Simulation summary

crystal & space group & system & theory & remark & result & observed \\
\hline
Al1 Ga2 P3 & I$\bar{4}$m2 & - & GGA-PBEsol & - & a-axis lattice constant 3.855 Å; c-axis lattice parameter 16.33 Å; density 3.548 g/cc; ⟨d$_{NN}$⟩ 2.359 Å & - \\
Al3 N4 Y1 & Cmmm & - & GGA-PBE & - & cell volume per atom 10.2 Å^3/atom & - \\
Pb2SSe & P-4m2 & - & GGA-PBE & - & conduction-band effective mass 0.44 m_0 & - \\
Mg1 O3 Zn2 & I$\bar{4}$m2 & - & GGA-PBEsol & - & a-axis lattice constant 3.238 Å; c-axis lattice parameter 13.51 Å; density 4.762 g/cc; ⟨d$_{NN}$⟩ 1.970 Å; smallest first-neighbour distance of zinc 1.973 Å; maximum first-shell bond length around zinc 1.975 Å & - \\
As1 Pd1 & Cmc2$_1$ & - & vdW-DF2 & - & density of electronic states g(E) within roughly 0.4 eV on either side of the Fermi level 0.540 states/eV per atom & - \\
ordered ScAl$_{0.5}$Ga$_{1.5}$Sb$_3$ & Cm & at 1.5 GPa & GGA-PBE & - & density of electronic states g(E) within roughly 0.4 eV on either side of the Fermi level 0.466 states/eV per atom & - \\
Al1 In2 N3 & P$\bar{3}$m1 & at 8 GPa & GGA-PBE & - & dilatation ΔV/V -3.887 % & - \\
ordered MnS$_{0.5}$Se$_{0.5}$ & P$\bar{6}$m2 & at 10 GPa & r²SCAN & - & net spin moment 0.00 μ_B/atom & - \\
ordered NaTa$_{0.5}$Nb$_{0.5}$O$_3$ & R3 & - & GGA-PBEsol & doubtful: it includes the strain energy of another functional's geometry & ΔE$_f$ -2.64 eV per atom & - \\
beta-GaSe & P63/mmc & - & LDA & - & cell volume per atom 23.8 Å^3/atom & volume 24.24 Å³/atom (diffraction) \\
Ba1 Se2 Zn1 & P3m1 & - & GGA-PBE & - & cell volume per atom 34.6 Å^3/atom & - \\
TaNb2C3 & P-3m1 & - & LDA (VWN) & - & density of electronic states g(E) within roughly 0.2 eV on either side of the Fermi level 0.345 states/eV per atom & - \\